| Compound | Symmetry | System | experiment | Method | Remark | Calculated VBM–CBM gap [eV] |
|---|---|---|---|---|---|---|
| ordered CdSe₀.₇₅Te₀.₂₅ | Pm, No. 6 | - | - | DFT (LDA) | - | 0.25 |
| NbNiIrPt | Pmmm, No. 47 | - | - | r2SCAN+rVV10 | - | 0.00 |
| fluorite CaF₂ | - | - | band gap = 12.2 eV (fluorite, low temperature) | DFT-HSE06 | - | 9.35 |
| ordered In₀.₄Ga₀.₂Al₀.₄Sb | R3m, No. 160 | - | - | HSE12 | - | 0.83 |
| InAl2N3 | P3m1 | +1% uniaxial strain along [0001] | - | DD-PBE0 | - | 2.33 |
| RbScO₂ | P6₃/mmc, No. 194 | at 4.5 GPa | - | evGW0@PBEsol | - | 5.87 |
| PtNiTe₄ | C2/m, No. 12 | - | - | DFT (LDA) | - | 0.00 |
| ordered Ge₀.₅Si₀.₅C | R3m, No. 160 | at 20 GPa | - | r2SCAN+D3(BJ) | - | 0.31 |
| LaZnGa | Imm2, No. 44 | - | - | DFT-HSE06 | - | 0.00 |
| Ga2Al2BAs5 | R3m | - | - | DFT-HSE06 | - | 0.83 |
| WCrSi₂C₄ | P3m1, No. 156 | on the lattice of WMoSi2C4 | - | HISS | - | 0.00 |
| MgZnO2 | P63mc | at 3 GPa | MgZnO2 (alloy, P63mc): band gap = 4.5 eV (film) | TPSSh | - | 2.73 |
| Au5Sn | R32 | +0.75% uniaxial strain along [0001] | unstrained Au5Sn (R32): band gap = 0 eV (a metal, no gap) | DFT-HSE06 | - | 0.00 |
| α-O | C2/m, No. 12 | at 4.5 GPa | - | MN15-L | - | 1.30 |
| ordered Cs₀.₇₅Rb₀.₂₅AsH | P1, No. 1 | at 2 GPa | - | DFT-HSE06 | - | 1.22 |
| LaAgCdAs₂ | P3m1, No. 156 | - | - | DFT-HSE06 | - | 1.04 |
| ordered InP₀.₈Sb₀.₂ | Cm, No. 8 | +3% uniaxial strain along [100], other dimensions held | - | DFT-HSE06 | - | 0.47 |
| CdSe | P3₁21, No. 152 | - | CdSe (P63mc): band gap = 1.8 eV (0 K) | DFT-HSE06 | doubtful | 0.81 |
| ZnGa₂SeSTe₂ | P1, No. 1 | -2% biaxial strain in the (100) plane | - | DD-PBE0 | - | 2.05 |
| OsP₂ | Pnnm, No. 58 | on the lattice of OsAs2 | unstrained OsP2 (C18, Pnnm): band gap = 1.2 eV | mTASK | - | 0.92 |
| CaLa₂Al₂ | Cmmm, No. 65 | - | - | DFT-PBEsol | - | 0.00 |
| BaPbW₂O₈ | I-4m2, No. 119 | - | - | DFT (LDA) | - | 4.21 |
| ordered Ge₀.₅Si₀.₅O₂ | C222₁, No. 20 | - | - | HSE03 | - | 6.17 |
| scheelite LaNbO₄ | - | - | LaNbO4 (C2/c): optical gap = 4.35 eV (from a fit that allows for excitons, at an unstated temperature, by diffuse reflectance, on a powder) | DFT-HSE06 | - | 5.77 |
| beta-MoSi2 | P6222 | -2.4% biaxial strain in the (10-10) plane | - | B1WC | - | 0.64 |
| ordered Mg₀.₅Zn₀.₅Te | P-4m2, No. 115 | 4 + 4 superlattice | - | DFT-HSE06 | - | 2.49 |
| Ba₃Ca₃SeS₅ | Cm, No. 8 | - | - | DFT-HSE06 | - | 3.01 |
| BaAg2SnS3Se | P1 | - | - | evGW@r2SCAN | - | 1.72 |
| Mg₂AgAlTe₄ | I-42m, No. 121 | - | - | r2SCAN+D3(BJ) | - | 2.31 |
| KIF₂ | P6₃/mmc, No. 194 | +3% biaxial strain in the (10-10) plane, other dimensions held | - | HSEsol | - | 2.93 |
| dehydroxylated pyrophyllite (Al2Si4O11) | P-1 | -1.5% uniaxial strain along [010] | - | HSE06+D3(BJ) | - | 6.18 |
| Li4AgCl5 | R3m | +2% uniaxial strain along [1-100] | - | DFT-HSE06 | - | 4.21 |